Simulation summary

- 1T-platinum diselenide in P-3m1, no. 164, tellurium-on-selenium substitution (TeSe), sublattice concentration 1/18: PBE+D3(BJ) cell length a 3.786 Å, cell parameter along the c axis 4.864 Å, average nearest-neighbor distance at the 3-coordinate dopant site 2.634 Å, lattice volume change on a per-atom basis 1.511 %
- Co1 Ni1 Si2 in Pmn21, no. 31, zinc-on-nickel substitution (ZnNi), 12.5% Zn-doped: PBEsol cell length a 3.189 Å, unit-cell edge length b 5.168 Å, cell parameter along the c axis 5.703 Å, average nearest-neighbor distance at the 10-coordinate dopant site 2.516 Å, lattice volume change on a per-atom basis 1.393 %
- Sn2GeSi3N8 in Pm, Sb substituting for Si (site 3 of 3), 1 in 6: PBE cell length a 8.248 Å, unit-cell edge length b 3.195 Å, cell parameter along the c axis 8.212 Å, average nearest-neighbor distance at the 4-coordinate dopant site 2.064 Å, lattice volume change on a per-atom basis 5.802 %
- Bi2 Ge2 S5 in Cm, no. 8: r2SCAN cell length a 12.50 Å, unit-cell edge length b 5.555 Å, cell parameter along the c axis 8.727 Å, crystallographic density D_x 5.251 g/cm³, average nearest-neighbor distance 2.510 Å, β angle of the conventional unit cell 131.0 degrees
- Cd4 Hg1 S1 Se4 in R3m, no. 160: PBEsol cell length a 4.280 Å, cell parameter along the c axis 52.36 Å, crystallographic density D_x 5.987 g/cm³, average nearest-neighbor distance 2.606 Å, separation of the closest pair of atoms 2.532 Å
- Al2 As3 Ga1 In1 Sb1 in Pm, no. 6, tellurium-on-antimony substitution (TeSb), sublattice concentration 1/4: PBEsol cell length a 7.221 Å, unit-cell edge length b 4.161 Å, cell parameter along the c axis 7.257 Å, average nearest-neighbor distance at the 4-coordinate dopant site 2.740 Å, lattice volume change on a per-atom basis 0.484 %
- C1 Ge1 Si2 in P3m1, no. 156: PBEsol cell length a 3.411 Å, cell parameter along the c axis 5.976 Å
- rock-salt niobium(IV) carbide, hafnium-on-niobium substitution (HfNb), sublattice concentration 1/16: r2SCAN cell length a 4.490 Å, average nearest-neighbor distance at the 6-coordinate dopant site 2.258 Å, lattice volume change on a per-atom basis 0.605 %
- PtCoO2 in R-3m: PBEsol cell length a 2.806 Å, cell parameter along the c axis 17.73 Å, crystallographic density D_x 11.79 g/cm³, average nearest-neighbor distance 1.912 Å, separation of the closest pair of atoms 1.886 Å; vs experiment: a = 2.82, c = 17.8 Å (delafossite)
- GeSi3O8 in Cmmm, Ga substituting for Si (site 2 of 2), 1 in 6: r2SCAN cell length a 6.070 Å, unit-cell edge length b 6.048 Å, cell parameter along the c axis 5.529 Å, average nearest-neighbor distance at the 6-coordinate dopant site 1.925 Å, lattice volume change on a per-atom basis 3.552 %
- hafnium germanate in I41/a, no. 88, niobium-on-hafnium substitution (NbHf), sublattice concentration 1/4: PBE cell length a 4.892 Å, cell parameter along the c axis 10.50 Å, average nearest-neighbor distance at the 8-coordinate dopant site 2.184 Å, lattice volume change on a per-atom basis -0.721 %
- Al6 Ga1 P7 in Cm, no. 8, mercury-on-aluminum substitution (HgAl) (site 3 of 6), sublattice concentration 1/18: r2SCAN cell length a 16.94 Å, unit-cell edge length b 3.876 Å, cell parameter along the c axis 9.518 Å, average nearest-neighbor distance at the 4-coordinate dopant site 2.521 Å, lattice volume change on a per-atom basis 0.884 %